Calculated properties

crystal  space group  system  functional  calculated band gap [eV]  observed
CsInTe2  C2/c  -  hybrid DFT (HSE06)  2.31  CsInTe2 (I4/mcm): band gap 2.16 eV
RbCuFe2Se4  P31  -  HSEsol  1.63  -
Sc2O2(SeO3)  P21/c  -  r2SCAN+rVV10  4.68  -
Pd3Sc2S6  P63/mmc  -  HSE06 with spin-orbit coupling  1.51  -
Ga2SiO5  P63/mmc  -  DFT (r2SCAN)  3.06  -
pyrite-type ruthenium ditelluride  -  -  r2SCAN+rVV10  0.25  band gap 0.39 eV (single crystal, optical absorption)
SrGa2GeSiO8  P21/c  start: r²SCAN  GW (G₀W₀@r2SCAN)  6.77  -
KNiO2  P21/c  -  r2SCAN+U  0.70  -
HfNbCu2  Pm-3m  -  DFT (r2SCAN)  0.00  -
Ag2Pd3Se4  P21/c  -  DFT (r2SCAN)  0.00  -
CuSc2TaN4  P21/c  -  DFT (r2SCAN)  1.07  -
Mo3N2H  P63/mmc  -  DFT (r2SCAN)  0.00  -
V2MoO8  P-1  -  hybrid DFT (HSE06)  2.96  -
Rb4Pd2O(AsO4)2  P42/m  -  hybrid DFT (HSE06)  3.03  -
SnGeS3  P21/c  -  hybrid DFT (HSE06)  2.04  band gap 2.23 eV
Cu2MgGeSe4  Pc  -  hybrid DFT (HSE06)  1.36  -